InAl2BN4 (space group P3m1) / DFT-PBE / volume: 10.8 Å³ per atom
PbHgSe2 (space group R-3m) / DFT-PBE / volume: 27.1 Å³ per atom
GaB3N2P2 (space group P3m1) / rev-vdW-DF2 / volume: 13.8 Å³ per atom
VNbSiN (space group R3m), under 3 GPa pressure / DFT-PBEsol / volume: 12.2 Å³ per atom
CdFeO2 (space group P4/mmm), under 4.5 GPa pressure / MACE-MPA-0 (machine-learned potential) / volume: 12.2 Å³ per atom
ZrMoO5 (space group Pm), -1% isotropic strain within the (010) plane / MACE-MPA-0 (machine-learned potential) / volume: 14.3 Å³ per atom
1T-NbSe2 (space group P-3m1) / rVV10 / volume: 22.7 Å³ per atom [expt.: NbSe2 (P-6m2): volume 22.24 Å³/atom (diffraction)]
VMoN2 (space group P-3m1) / revTPSS / volume: 9.3 Å³ per atom
Ga3InAs3Sb (space group Cm) / PBE+D3(BJ) (remark: doubtful: the cell isn't fully relaxed) / volume: 25.9 Å³ per atom
MoRu3 (space group P6_3/mmc), +3% isotropic strain within the (0001) plane / SevenNet-l3i5 (machine-learned potential) / volume: 14.8 Å³ per atom
Fe2CoPdNi4 (space group Pmmm), -1.5% uniaxial deformation along [010] / EAM (force field) / volume: 11.7 Å³ per atom
PdAgSn8 (space group C222) / revPBE / volume: 26.8 Å³ per atom
silver(I) selenide (Ag2Se) (space group Fm-3m) / PET-OMAD-S (machine-learned potential) / volume: 20.7 Å³ per atom [expt.: Ag2Se (P212121): volume 19.86 Å³/atom (290 K, diffraction)]
hexagonal lanthanum(III) oxide / DFT-PBE / volume: 16.6 Å³ per atom [expt.: La2O3 (Ia-3): volume 18.62 Å³/atom (diffraction)]
CdZn2O3 (space group Imm2) / DFT-PBE / volume: 13.8 Å³ per atom
HfZrGe4Si2O16 (space group C2/m), -2.25% isotropic strain within the (001) plane / DFT-PBEsol / volume: 9.6 Å³ per atom